Compound  Space group  Method  Remark  Average volume per atom [Å3/atom]  expt.
MgSnP<sub>2</sub>O<sub>8</sub>  No. 12  DFT (r2SCAN)  -  11.3  -
potassium copper hydride (KCuH<sub>2</sub>)  No. 12  DFT (r2SCAN)  -  15.7  -
Mg<sub>2</sub>Pb<sub>3</sub>S<sub>3</sub>Se<sub>2</sub>  No. 160  hybrid DFT (HSE06)  -  24.0  -
intermetallic YAu<sub>8</sub>Al<sub>2</sub>  No. 12  DFT (r2SCAN)  -  18.2  -
CsKAs2F8  C2  PBEsol+D3(BJ)  -  17.7  -
Ta2VMn3  P63/mmc  GAM  doubtful  14.1  -
intermetallic Sr<sub>2</sub>Ni<sub>3</sub>  No. 64  DFT (PBEsol)  -  19.4  -
Pt2AuAg8  C2/m  DFT (r2SCAN)  -  16.8  -
intermetallic Hf<sub>2</sub>Zr<sub>3</sub>TiIn<sub>2</sub>  No. 69  DFT (r2SCAN)  -  21.3  -
Zn4SeTe2S  Cm  DFT-LDA  -  23.4  -
Li<sub>4</sub>OBrCl  No. 63  DFT (PBEsol)  -  13.8  -
intermetallic PdPtCu<sub>5</sub>  No. 8  MACE-MPA-0 (machine-learned potential)  -  13.3  -
TiNiGe half-Heusler  -  MS-PBEl  -  14.8  -
Lu4SnGe3O14  R-3m  DFT (PBEsol)  -  11.2  -
magnesium mercury zinc telluride (MgHgZn<sub>2</sub>Te<sub>4</sub>)  No. 156  PET-OMat-S+D3(BJ) (machine-learned potential)  -  31.1  -
VNi2Ga  Fm-3m  PET-OMat-S (machine-learned potential)  -  12.1  volume = 12.23 Å³/atom (diffraction)
Ni4CuAuAl10  C2  DFT (r2SCAN)  -  13.5  -
Ge<sub>2</sub>BiNbO<sub>6</sub>  No. 1  rev-vdW-DF2  -  16.2  -
cadmium magnesium zinc oxide (CdMg<sub>3</sub>ZnO<sub>5</sub>)  No. 1  DFT (r2SCAN)  -  12.6  -
SrReO3  C2/m  DFT (r2SCAN)  -  15.3  -
Mo2CrRuN4  P3m1  DFT (PBEsol)  -  9.3  -
MgAl2Se2S2  C2  DFT-LDA  -  22.3  -
half-Heusler ZrPdGe  -  DFT (PBEsol)  -  18.8  -
Li<sub>4</sub>Ba<sub>2</sub>As<sub>3</sub>P  No. 38  DFT (r2SCAN)  -  21.8  -
intermetallic NbMo<sub>2</sub>  No. 227  DFT (PBEsol)  -  16.7  -
BaPd8P2  C2/m  DFT (r2SCAN)  -  16.7  -
TaSe<sub>2</sub>H  No. 8  PET-MAD-S 1.6+D3(BJ) (machine-learned potential)  -  16.8  -
intermetallic Zr<sub>3</sub>CoNi<sub>2</sub>Al<sub>3</sub>  No. 189  SevenNet-0 (machine-learned potential)  -  16.0  -
Fe6BGe2  P-62m  DFT (PBEsol)  -  11.0  -
LuY2Co9  R-3m  SevenNet-0 (machine-learned potential)  -  14.4  -
SrSc2In3  P4/mmm  MACE-MPA-0 (machine-learned potential)  -  25.9  -
intermetallic Rh<sub>3</sub>Pd  No. 123  DFT (PBEsol)  -  13.8  -